Calculated properties

Q: What does rVV10 give for AsBi3 in No. 8?
A: The average distance from the Bi site to its 3 nearest neighbors is 3.066 angstrom.

Q: What does vdW-DF give for VCrSi2 in P21?
A: The average volume per atom is 13 Å³/atom.

Q: What does LDA give for KCuZrS3 in No. 63?
A: The hole eff. mass (directional harmonic avg.) is 0.439 m₀.

Task: estimate the PBE+D3(BJ) result for Hf3Zr2S5Te5 in No. 156 (+1% biaxial strain in the (0001) plane) (remark: doubtful).
Answer: mean density of states in a window of roughly ±0.4 eV centred on EF 0.242 states/eV per atom

Task: estimate the PET-OMat-S+D3(BJ) (machine-learned potential) result for 1T-HfS2 in P-3m1 (-2% biaxial strain in the (0001) plane).
Answer: energy relative to the unstrained structure 9.937 meV atom⁻¹ and mean in-plane normal stress in the tension-positive convention -3.861 GPa

Task: estimate the vdW-DF-cx result for TiNbN2 in No. 12 (+0.75% uniaxial strain along [010]).
Answer: calculated band gap 0.0 eV

Task: estimate the PBEsol result for FeCo3 in No. 65.
Answer: total magnetic moment per atom 1.8 μB per atom

Q: What does WC give for GaBN2 in No. 160 (remark: without LO-TO splitting)?
A: The maximum zone-center phonon frequency (no LO-TO splitting) is 1092 cm-1.

Q: What does PBE give for ReCoCuPb in No. 216?
A: The total magnetic moment per atom is 0.7 μB per atom.

Measurements on unstrained LaLuO3 (perovskite, Pnma) find an optical gap of 5.6 eV.
Q: What does WC give for LaLuO3 in P3m1 (+1.6% uniaxial strain along [0001], other dimensions held)?
A: The calculated min. direct gap is 4.167 eV.

In the lab, unstrained K2Se3 (Cmc21) shows a volume of 30.89 Å³/atom (diffraction).
Task: estimate the LDA result for K2Se3 in Cmc21 (-3% biaxial strain in the (010) plane).
Answer: average volume per atom 26 Å³/atom

Task: estimate the PBE+D3(BJ) result for YTaBr7Cl in No. 1 (+1.2% biaxial strain in the (100) plane) (remark: doubtful).
Answer: effective mass of electrons 1.86 m₀

Q: What does rev-vdW-DF2 give for ReO3-type WO3 (-2% uniaxial strain along [001])?
A: The lowest zone-centre optic mode frequency (negative when imaginary) is -290.1 cm-1.

Q: What does PBEsol give for Y4PTe3 in No. 221?
A: The K0 is 75 GPa.

Q: What does MACE-MPA-0 (machine-learned potential) give for TaZrSi2 in No. 166 (+2% biaxial strain in the (0001) plane, other dimensions held)?
A: The energy relative to the unstrained structure is 11.57 meV atom⁻¹ and the mean in-plane normal stress in the tension-positive convention is 5.030 GPa.

Q: What does PBE give for SiGa in No. 216?
A: The ΔHf is 0.3 eV per atom.